PBE+D3(BJ) run on TaSSe, ultrathin sheet, two layers, parallel, Se over S finished: electronic density of states near the Fermi level (within about 0.2 eV) = 0.797 states/eV per atom, interlayer binding energy Eb of the two sheets = 0.376 J/m2
r2SCAN meta-GGA run on TiMoGe₂ (space group P6̄m2) finished: electronic density of states near the Fermi level (within about 0.4 eV) = 0.585 states/eV per atom
vdW-DF-C09 run on CrPCl, ultrathin sheet (remark: doubtful) finished: electron affinity = 5.6 eV
PET-MAD-S 1.6 (machine-learned potential) run on Li2TaNbN2Cl2 (space group P-6m2), 1 + 1 superlattice finished: elastic stiffness constant C44 = 17.71 GPa, maximum phonon frequency at Γ (simulation cell) = 634.5 1/cm
HSE06 hybrid DFT run on Bi₂SeTe₂, ultrathin sheet finished: VBM depth below vacuum = 5.8 eV
DFT-LDA run on molybdenum(IV) sulfide, ultrathin sheet finished: electron affinity = 4.4 eV
PBE+D3(BJ) run on indium sulphide, ultrathin sheet, two layers, parallel, S over S finished: interlayer binding energy Eb of the two sheets = 0.207 J/m2
DFT-LDA run on CoNiSi₂Ge₂ (space group R3̄m), 2 + 2 superlattice finished: atomic volume = 13 Å³ per atom
GGA-PBEsol run on α-germanium finished: atomic volume = 23 Å³ per atom; vs lab value: volume 22.64 Å³/atom (298 K, diffraction)
r²SCAN+D3(BJ) run on BiSbSTe₂, ultrathin sheet, two layers, parallel, Te over Sb (remark: doubtful) finished: VBM depth below vacuum = 6.2 eV
GGA-PBEsol run on Co₂Pt₃Ni₃ (space group Pmmm) finished: calculated bandgap = 0.0 eV
PET-OMat-S (machine-learned potential) run on Cd₂Zn₂SeTe₃ (space group Pmm2) finished: atomic volume = 31 Å³ per atom
PET-OMAD-S+D3(BJ) (machine-learned potential) run on HfSnCl₈ (space group P1̄), 2 + 2 superlattice finished: atomic volume = 25 Å³ per atom
PET-OMat-S+D3(BJ) (machine-learned potential) run on SbAsS₂I₂ (space group P2₁/m), 2 + 2 superlattice finished: maximum phonon frequency at Γ (simulation cell) = 358.2 1/cm
SCAN run on CoPtCu₂ (space group P4mm) finished: electronic density of states near the Fermi level (within about 0.4 eV) = 0.535 states/eV per atom, spin polarisation near the Fermi level = -38.23 %, largest atomic spin magnetic moment = 2.044 μ_B
rSCAN run on AgAuPdSn (space group Pmn21) finished: electronic density of states near the Fermi level (within about 0.4 eV) = 0.360 states/eV per atom
PBE+D3 run on CaMgCd₂Cl₈ (space group P2/m), 1 + 1 superlattice (remark: doubtful) finished: harmonic average of the effective mass of holes over crystal directions = 1.594 mₑ
SevenNet-l3i5 (machine-learned potential) run on Nb₆InPt (space group Pm3̄), 1 + 1 superlattice finished: GH = 46.27 GPa, Hill Young's modulus EH = 127.4 GPa, maximum phonon frequency at Γ (simulation cell) = 204.8 1/cm, Hill-averaged Poisson ratio = 0.377, polycrystalline longitudinal sound velocity = 4.868 km s⁻¹, transverse acoustic velocity vT in polycrystalline form = 2.163 km s⁻¹
MACE-MPA-0+D3(BJ) (machine-learned potential) run on InSe, sheet, two layers, turned 180°, Se over Se finished: interlayer binding energy Eb of the two sheets = 0.163 J/m2
SevenNet-l3i5 (machine-learned potential) run on La2AlGaO6 (space group P4/mmm), 2 + 2 superlattice finished: atomic volume = 12 Å³ per atom
PBE+D3(BJ) run on zirconium disulphide, ultrathin sheet, two layers, turned 180°, S over a deeper S finished: calculated lowest direct band-gap energy E_dir = 1.625 eV
GGA-PBEsol run on cubic antiperovskite Sr3GeO (space group Pm-3m) finished: atomic volume = 25 Å³ per atom; vs lab value: Sr3GeO (Pnma): volume 25.73 Å³/atom (diffraction)
GGA-PBEsol run on HfBiZn (space group P4/mmm), 1 + 1 superlattice finished: electronic density of states near the Fermi level (within about 0.4 eV) = 0.605 states/eV per atom
SevenNet-l3i5 (machine-learned potential) run on Hf2N (space group P42/mnm) finished: atomic volume = 16 Å³ per atom